Simulation summary

PbSn2ZnSe2S2 (Cm) | DFT-PBEsol | formation energy -0.49 eV/atom
β-Ge3N4, pressure: 15 GPa | DFT (LDA) | calculated minimum direct band gap 2.937 eV
trigonal PtSnTe3S (P3m1, trigonal), +1% uniaxial strain parallel to [11-20] | HSE06+D3(BJ) | frequency of the lowest Γ-point optical mode (negative values denote imaginary frequencies) 42.47 cm⁻¹
tetragonal Ba2Mn3As2O2 (I-4m2, tetragonal) | SOGGA | N(E) within ~0.2 eV of EF 0.423 states/eV per atom | spin polarization P close to the Fermi level -39.77 % | highest spin moment of any atom 3.859 Bohr magnetons
monoclinic CsZnAs (C2/m, monoclinic) | DFT-r2SCAN (remark: doubtful) | direction-averaged hole mass mh (harmonic mean) 0.327 m₀
tetragonal In4N2PAs (I-42m, tetragonal) | DFT-r2SCAN | mean atomic volume 20.8 A^3/atom
orthorhombic Ag5Li (Pmmm, orthorhombic) | DFT-HSE06 | formation energy -0.08 eV/atom
tetragonal SrAuPdSi2 (I-4m2, tetragonal) | DFT-PBEsol | ρ0λ within the basal plane 13.76 10⁻¹⁶ Ω m² | out-of-plane (c-axis) ρλ product 10.82 10⁻¹⁶ Ω m² | Voigt-Reuss-Hill Poisson ratio ν_VRH 0.299 | vL (polycrystal) 4.598 km s⁻¹ | transverse wave speed cT in a polycrystalline solid 2.460 km s⁻¹ | Debye temperature ΘD from the average sound velocity 308.3 K
MoPt2-type VNi2, (010) in-plane biaxial strain of +1.6% | DFT-HSE06 | N(E) within ~0.2 eV of EF 0.620 states/eV per atom | mean Fermi velocity ⟨vF⟩ 4.811 10⁵ m/s | energy relative to the unstrained structure 3.591 meV/atom | average of the two in-plane principal stresses (tension taken as positive) 3.030 GPa
orthorhombic CuGeO3 (Pmma, orthorhombic), -0.5% uniaxial strain parallel to [010] | r2SCAN+D3(BJ) (remark: not the ground state; without LO-TO splitting) | highest optical phonon frequency at Γ 867 cm⁻¹ [measured: unstrained CuGeO3 (orthorhombic, Pmma): highest zone-centre phonon 880 cm⁻¹ (powder, 300 K, FT-Raman spectroscopy)]
CuZnHgBTe4 (I-4) | DFT-r2SCAN | direction-averaged hole mass mh (harmonic mean) 0.169 m₀
hexagonal HfTiCSb (P-6m2, hexagonal) | DFT-PBEsol | mean atomic volume 15.7 A^3/atom
rhombohedral In4Ga3P7 (R3m, rhombohedral) | DFT-PBEsol | transverse wave speed cT in a polycrystalline solid 2.899 km s⁻¹ | Debye temperature ΘD from the average sound velocity 337.5 K
orthorhombic AgAl3 (Cmcm, orthorhombic) | PET-OMAD-S (machine-learned potential) | mean atomic volume 16.2 A^3/atom
Ca2RhLiN (P4/mmm), on the lattice of Ca2RhAgN | DFT-r2SCAN | out-of-plane (c-axis) ρλ product 7.176 10⁻¹⁶ Ω m²
tetragonal SrLi2O2 (I41/amd, tetragonal) | LDA+U | frequency of the lowest Γ-point optical mode (negative values denote imaginary frequencies) -119.8 cm⁻¹ | relative permittivity εr (electronic contribution, averaged over directions) 3.510 | static refractive index n(0) averaged over directions 1.873 | birefringence (ne − no) -0.049
tetragonal Y2Zr2GeSi (P4mm, tetragonal) | DFT-PBEsol | frequency of the lowest Γ-point optical mode (negative values denote imaginary frequencies) 105.3 cm⁻¹ | ρab (phonon-limited, 300 K) 46.15 micro-ohm cm | phonon-induced electrical resistivity in the c direction at 300 K 103.1 micro-ohm cm | electron-phonon coupling strength λ 0.455 | electron mean free path at 300 K 3.213 nm
orthorhombic Mg2GaPN4 (Pmn21, orthorhombic), (001) in-plane biaxial strain of -0.8% | DFT-PBEsol (remark: without LO-TO splitting) | highest optical phonon frequency at Γ 927 cm⁻¹
hexagonal HfZr2RuN4 (P-6m2, hexagonal), keeping the HfZr2TiN4 lattice | DFT (LDA) | N(E) within ~0.2 eV of EF 0.529 states/eV per atom
ZrHf2Ru3 (P4/mmm) | OFR2 | N(E) within ~0.2 eV of EF 0.228 states/eV per atom
hexagonal AuRhO2 (P63/mmc, hexagonal) | DFT-PBEsol | average electron effective mass 0.52 m₀
VClBr3 (Pmn21) | SCAN+rVV10 | calculated VBM–CBM gap 0.34 eV
rhombohedral Cu3VSe3Te (R3m, rhombohedral) | DFT-PBEsol (remark: without LO-TO splitting) | highest optical phonon frequency at Γ 343 cm⁻¹
tetragonal ordered IrIn0.5Ga0.5 (P4/mmm, tetragonal) | DFT-PBEsol | frequency of the lowest Γ-point optical mode (negative values denote imaginary frequencies) 67.23 cm⁻¹ | ρab (phonon-limited, 300 K) 7.306 micro-ohm cm | phonon-induced electrical resistivity in the c direction at 300 K 6.251 micro-ohm cm | electron-phonon coupling strength λ 0.272 | electron mean free path at 300 K 20.53 nm
monoclinic Si4Se5SO2 (C2, monoclinic) | r2SCAN+D3(BJ) | relative permittivity εr (electronic contribution, averaged over directions) 4.689 | static refractive index n(0) averaged over directions 2.165
tetragonal perovskite SrRuO3 (I4/mcm, tetragonal), (110) in-plane biaxial strain of +0.5% | PBEsol+DMFT | largest long-lived d-shell local moment in the paramagnetic state 1.197 Bohr magnetons | largest instantaneous d-shell magnetic moment 1.846 Bohr magnetons | quasiparticle mass enhancement 2.554
arsenopyrite-type IrN2, (010) in-plane biaxial strain of -2.4% | HISS | calculated VBM–CBM gap 1.86 eV
NiCo3 (Pm-3m), on the lattice of MoCo3 | DFT (LDA) (remark: without LO-TO splitting) | highest optical phonon frequency at Γ 217 cm⁻¹
orthorhombic Y2GeO5 (Cmc21, orthorhombic), (001) in-plane biaxial strain of +2% | DFT-r2SCAN | frequency of the lowest Γ-point optical mode (negative values denote imaginary frequencies) 86.72 cm⁻¹ | relative permittivity εr (electronic contribution, averaged over directions) 3.692 | static refractive index n(0) averaged over directions 1.921 [measured: unstrained Y2GeO5 (phase not stated): refractive index 1.848]
hexagonal TaHf2AlB8 (P6/mmm, hexagonal) | MS-PBEl | N(E) within ~0.4 eV of EF 0.175 states/eV per atom
Y3IrNi2Al3 (P-62m) | DFT-HSE06 | calculated VBM–CBM gap 0.00 eV
orthorhombic B4P2AsSb (Pmm2, orthorhombic), pressure: 20 GPa | DD-r2SCANH | calculated VBM–CBM gap 1.20 eV